Calculations on Ba2TiRuO6 [Pmm2] with DFT (PBEsol) yield a density of states within about 0.2 eV of the Fermi level of 0.393 states/eV per atom, a spin polarisation near the Fermi level of 9.34 % and a largest spin moment on one atom of 0.195 μB.
Calculations on Ni₆PtMn [P4/mmm] with DFT (PBEsol) yield a density of states within about 0.2 eV of the Fermi level of 1.532 states/eV per atom, a spin polarisation near the Fermi level of -34.13 % and a largest spin moment on one atom of 2.984 μB.
With DFT (PBEsol), we obtain for Sn2PbSi [P21/m] (on the lattice of Sn2GeSi) a density of states within about 0.2 eV of the Fermi level of 0.469 states/eV per atom.
Calculations on Pd₄Se [P-42₁c] (uniaxial [001] strain of +1.5%, laterally clamped) with DFT (PBE) yield a density of states within about 0.2 eV of the Fermi level of 0.502 states/eV per atom, an energy relative to the unstrained cell of 1.764 meV/atom and a uniaxial stress, positive in tension of 2.342 GPa.
Calculations on palladium (uniaxial [111] strain of +1%, laterally clamped) with DFT (PBE) yield a density of states within about 0.2 eV of the Fermi level of 2.268 states/eV per atom, a mean Fermi velocity of 2.714 10⁵ m/s, an energy relative to the unstrained cell of 1.157 meV/atom and a uniaxial stress, positive in tension of 2.376 GPa.
Calculations on ZrTaN [P4/nmm] (keeping the TaMoN lattice) with DFT (PBEsol) yield a density of states within about 0.2 eV of the Fermi level of 0.632 states/eV per atom.
With SCAN, we obtain for vanadium diboride [P6/mmm] (keeping the NbB₂ lattice) a density of states within about 0.2 eV of the Fermi level of 0.520 states/eV per atom and a mean Fermi velocity of 4.011 10⁵ m/s.
With DFT (PBE), we obtain for SnTi [P6₃mc] a density of states within about 0.2 eV of the Fermi level of 0.981 states/eV per atom, a spin polarisation near the Fermi level of -0.05 % and a largest spin moment on one atom of 0.779 μB.
Calculations on CuAu-I-type MnPt (-0.5% isotropic strain within the (110) plane) with DFT (PBEsol) (remark: not the ground state) yield a density of states within about 0.2 eV of the Fermi level of 0.623 states/eV per atom, a mean Fermi velocity of 4.789 10⁵ m/s, a spin polarisation near the Fermi level of -6.79 %, a largest spin moment on one atom of 3.618 μB, an energy relative to the unstrained cell of 0.730 meV/atom and a mean in-plane stress, positive in tension of -1.378 GPa. Experimentally, unstrained MnPt (tetragonal, P4/mmm) has an ordered moment of 4.3 μB (for Mn, 290 K).
Calculations on elemental sodium [P6₃/mmc] with DFT (PBE) yield a density of states within about 0.2 eV of the Fermi level of 0.468 states/eV per atom, a mean Fermi velocity of 10.60 10⁵ m/s, a Drude plasma energy (mean over directions) of 5.989 eV, a Drude plasma energy (in the basal plane) of 5.987 eV, a Drude plasma energy (along c) of 5.993 eV and a resistivity times mean free path, ρλ (mean over directions) of 14.11 10⁻¹⁶ Ω m². In the lab, Na (Im-3m) shows a plasma energy of 5.7 eV (by fitting optical data). In the lab, Na (bcc, Im-3m) shows a plasma energy of 5.71 eV (optical).
With TPSS, we obtain for In₂IrMn [Fm-3m] (at p = 3 GPa) (remark: doubtful) a density of states within about 0.2 eV of the Fermi level of 0.535 states/eV per atom and a spin polarisation near the Fermi level of -29.24 %.
With r2SCAN meta-GGA, we obtain for Zn₃V [Pm-3m] (-4.5% isotropic strain within the (001) plane) a density of states within about 0.2 eV of the Fermi level of 0.450 states/eV per atom, a mean Fermi velocity of 3.829 10⁵ m/s, an energy relative to the unstrained cell of 43.17 meV/atom and a mean in-plane stress, positive in tension of -12.61 GPa.
Calculations on FeB-type TiSi [Pnma] (+0.75% biaxial strain in the (001) plane) with r2SCAN meta-GGA yield a density of states within about 0.2 eV of the Fermi level of 0.277 states/eV per atom, an energy relative to the unstrained cell of 1.461 meV/atom and a mean in-plane stress, positive in tension of 2.428 GPa.
With RPBE, we obtain for hafnium silicon telluride [P4/nmm] a density of states within about 0.2 eV of the Fermi level of 0.155 states/eV per atom.
Calculations on GaCuSSe [P3m1] with r2SCAN meta-GGA yield a density of states within about 0.2 eV of the Fermi level of 0.172 states/eV per atom and a mean Fermi velocity of 2.216 10⁵ m/s.
Calculations on PdMn₃ [P-6m2] with DFT (PBEsol) (remark: doubtful) yield a density of states within about 0.2 eV of the Fermi level of 1.336 states/eV per atom, a mean Fermi velocity of 2.434 10⁵ m/s, a spin polarisation near the Fermi level of 7.45 % and a largest spin moment on one atom of 0.960 μB.